## orthorhombic TaFe2As3 [Pmn2_1]
r2SCAN+rVV10 results
volume: 15.1 Å³/atom

## monoclinic vanadium pentoxide [C2/m]
DD-r2SCANH results
computed band gap: 2.24 eV
expt.: V2O5 (Pmmn): band gap 2.1 eV

## Na2ZnSn [P63/mmc]
r2SCAN+rVV10 results
net magnetic moment: 0.00 μB/atom

## orthorhombic MnSnVO6 [P2_12_12]
r2SCAN+U+rVV10 results
remark: the magnetic order is undecided
largest atomic moment: 3.91 μB
magnetisation: 0.49 T
size of the spin polarisation at Fermi level: 100 %
lead of parallel spins over the best other order: 0.0 meV per magnetic atom

## orthorhombic NbW3O8 [Fmmm]
r2SCAN+U results
density: 9.07 g/cm³

## AuV3O6 [P2/m]
r2SCAN+U results
formation energy: -2.09 eV/atom

## monoclinic Sr3GeO4 [P2_1/m]
r²SCAN results
density: 4.95 g/cm³
cohesive energy: 5.20 eV/atom

## (111) cubic MnAl12 surface [Im-3]
r²SCAN results
surface energy: 1.17 J/m2

## (001) tetragonal Ta2TcO7 surface [I-4m2]
r²SCAN results
surface energy: 1.10 J/m2

## α-tetraphosphorus pentasulfide
r2SCAN+rVV10 results
volume: 23.8 Å³/atom
expt.: P4S5 (P21/m): volume 23.20 Å³/atom (diffraction)

## orthorhombic Ti6Fe24AlSi17 [Immm]
r²SCAN results
shear modulus: 167 GPa
Young's modulus: 413 GPa

## CrGe3 [Pmma]
r²SCAN results
remark: the magnetic order is undecided
net magnetic moment: 0.00 μB/atom

## orthorhombic Zn4TiO5 [Pmn2_1]
r2SCAN+U results
volume: 11.9 Å³/atom

## orthorhombic LiSiON [Pca2_1]
HSE results
computed band gap: 7.14 eV

## tetragonal Hf2VAu [P4/nmm]
r²SCAN results
largest atomic moment: 0.91 μB
magnetisation: 0.03 T
size of the spin polarisation at Fermi level: 11 %
lead of parallel spins over the best other order: -6 meV per magnetic atom

## tetragonal Ba2Sb [I4/mmm]
r²SCAN results
net magnetic moment: 0.00 μB/atom

## cubic Cu2CoSn [Fm-3m]
r²SCAN results
density: 8.99 g/cm³
energy above competing phases: 182 meV/atom
cohesive energy: 3.76 eV/atom
states at Fermi level: 0.24 per eV per atom

## CoGa2VTe6 [P3m1]
r2SCAN+rVV10 results
formation energy: -0.31 eV/atom

## Al3TiO5N [P1]
r²SCAN results
bulk modulus: 243 GPa

## orthorhombic MnRhP [Pnma]
r²SCAN results
volume: 13.4 Å³/atom

## Ag22Cd14Zn8S9 [Amm2]
r2SCAN+rVV10 results
density: 7.99 g/cm³
energy above competing phases: 49 meV/atom
cohesive energy: 2.76 eV/atom
states at Fermi level: 0.17 per eV per atom

## monoclinic Ti2GeO5 [P2_1/c]
r2SCAN+U results
density: 4.35 g/cm³
energy above competing phases: 36 meV/atom

## ScInHfS5 [Cm]
r2SCAN+rVV10 results
net magnetic moment: 0.00 μB/atom

## tetragonal Zr6MnRu3Al2O2 [P4mm]
r²SCAN results
density: 7.50 g/cm³
energy above competing phases: 142 meV/atom
cohesive energy: 6.09 eV/atom
states at Fermi level: 0.34 per eV per atom

## ZrSnGe2 [P21/c]
r²SCAN results
density: 7.02 g/cm³
energy above competing phases: 75 meV/atom
cohesive energy: 4.57 eV/atom
states at Fermi level: 0.28 per eV per atom

## (101) tetragonal Be2SiSe4 surface [I-4]
r2SCAN+rVV10 results
remark: may be polar
surface energy: 0.81 J/m2

## monoclinic ScOsO4 [P2/c]
r²SCAN results
formation energy: -2.23 eV/atom

## Sn(OH)Br [I-4]
r2SCAN+rVV10 results
volume: 19.8 Å³/atom

## monoclinic manganese(II) thiocyanate [C2/m]
r2SCAN+rVV10 results
net magnetic moment: 0.00 μB/atom

## tetragonal Fr4MnCl6 [I4/mmm]
r2SCAN+U+rVV10 results
volume: 36.8 Å³/atom

## monoclinic Mg2Sc2Te5 [C2/m]
r2SCAN+rVV10 results
formation energy: -1.22 eV/atom

## monoclinic GeTaSe4 [Pm]
r2SCAN+rVV10 results
volume: 24.4 Å³/atom